DFT results

Calculations on tetragonal InBN2 (P-4m2) with PW91 yield a hole effective mass m_h* harmonically averaged over directions of 0.318 m0.
When LaPt2 (Fd-3m) is measured, the volume is 19.58 Å³/atom (diffraction). With PBEsol, we obtain for C15 LaPt2 a volume per atom of 19.4 Å³ per atom.
With LDA, we obtain for trigonal GaAl2P2Sb (P3m1) an elastic stiffness constant C33 of 152.3 GPa, an elastic stiffness constant C44 of 37.42 GPa, a ν_H of 0.258, a Vickers hardness (empirical model) of 6.590 GPa, a longitudinal acoustic velocity (polycrystalline average) of 5.939 km/s and a polycrystalline shear wave velocity of 3.393 km/s.
With PBEsol, we obtain for trigonal Al3PAs2 (P3m1) (biaxial ε_∥ = +2%, (10-10) plane) a hole effective mass m_h* harmonically averaged over directions of 0.259 m0, a total energy per atom referenced to zero strain of 8.017 meV per atom and an average of the two in-plane principal stresses (tension taken as positive) of 2.876 GPa.
In experiments on SnS2 (P-3m1), the band gap is 2.1 eV (n-type). Calculations on 2H-SnS2 (biaxial ε_∥ = -0.5%, (0001) plane) with PBE0@PBE yield a calculated band gap E_g of 2.79 eV.
As measured, CaC2 (P-1) has a volume of 16.32 Å³/atom (diffraction). Calculations on CaC2-I with WC yield a volume per atom of 15.4 Å³ per atom.
Experiment gives CdSe (P63mc) a volume of 28.05 Å³/atom (diffraction). Calculations on B1 CdSe with PBE+D3 yield a volume per atom of 22.8 Å³ per atom.
With PET-OMat-S (machine-learned potential), we obtain for tetragonal Ti2VCN2 (I4mm) a volume per atom of 9.5 Å³ per atom.
With r2SCAN, we obtain for tetragonal LiGaO2 (I4_1/amd) an E_f of -2.20 eV per atom.
In experiments on unstrained CaSi2 (3-layer polytype, R-3m), the resistivity is 33.2 μΩ cm (polycrystal, 273 K). Calculations on tr3-CaSi2 (uniaxial strain ε = +1.2% along [1-100]) with PBEsol yield a ρ(300 K) of 33.5 uOhm cm.
As measured, unstrained ZnSe (F-43m) has a band gap of 2.58 eV (298 K, direct). With GW (G0W0@PBE), we obtain for ZnSe (uniaxial strain ε = -2% along [001]) a calculated band gap E_g of 2.32 eV.
With B3LYP, we obtain for tetragonal Sn2GeSi (P-4m2) (uniaxial strain ε = +1% along [001]) a calculated smallest direct gap of 0.975 eV.
With PBEsol, we obtain for rhombohedral Ba2NCl (R-3m) a hole effective mass m_h* harmonically averaged over directions of 1.563 m0.
With r2SCAN, we obtain for hexagonal AuIn2Sn (P-6m2) a c-axis resistivity scaling figure of merit (ρ_0λ) of 8.412 10⁻¹⁶ Ω m².
Calculations on cubic LiCo2Ge (Fm-3m) with LDA yield a density of electronic states g(E) within roughly 0.2 eV on either side of the Fermi level of 0.633 states/eV per atom and a Fermi velocity averaged over the Fermi surface of 3.559 10⁵ m/s.
Calculations on rhombohedral In2NSb (R3m) with PBEsol yield a density of electronic states g(E) within roughly 0.2 eV on either side of the Fermi level of 0.378 states/eV per atom, an unscreened plasma energy averaged over polarisation directions of 4.013 eV, an unscreened plasma energy in the basal plane of 4.431 eV, a ħω_p,c of 3.011 eV, a (ρλ)_avg over directions of 20.08 10⁻¹⁶ Ω m² and an ab-plane ρ × λ of 17.26 10⁻¹⁶ Ω m².
With MACE-MPA-0+D3(BJ) (machine-learned potential), we obtain for trigonal YAlN2 (P3m1) a compression modulus of 141 GPa.
When TiO2 (anatase, I41/amd) at ambient pressure is measured, a = 3.784, c = 9.514 Å and the density is 3.9 g/cm³ (theoretical density). With PBEsol, we obtain for anatase TiO2 (I41/amd) (at 1.5 GPa) a lattice parameter a of 3.769 angstrom, a unit-cell parameter c of 9.508 angstrom, a mass density of 3.928 g/cm3, a mean distance to the closest neighbouring atom of 1.926 angstrom, a minimum first-shell distance around O of 1.926 angstrom and a maximum first-shell bond length around oxygen of 1.980 angstrom.
Calculations on tetragonal HfZrGeSi (P4/mmm) with LDA yield a calculated band gap E_g of 0.00 eV.
As measured, unstrained NiSb (P63/mmc) has a volume of 17.28 Å³/atom (diffraction). Calculations on hexagonal NiSb (uniaxial strain ε = -3% along [0001]) with SevenNet-l3i5 (machine-learned potential) yield a volume per atom of 17.3 Å³ per atom.
Calculations on tetragonal TiSi2C3 (I-4m2) (biaxial ε_∥ = +2%, (001) plane) with PBE yield a calculated smallest direct gap of 0.878 eV.
Calculations on orthorhombic Al2NP (Pmc2_1) with PBEsol (remark: doubtful) yield an average ε_∞ of 7.907, an average lattice thermal conductivity at 300 K of 49.30 W/(m K), an average lattice thermal conductivity of the isotopically pure crystal at 300 K of 49.31 W/(m K) and a zero-frequency electronic refractive index (directional average) of 2.812.
Calculations on ε-ZrH2 (at 8 GPa) with PBEsol yield a (V − V_0)/V_0 of -5.105 %.
Calculations on tetragonal RhPtNiAl3 (P4mm) with PBE yield an E_f of -0.88 eV per atom.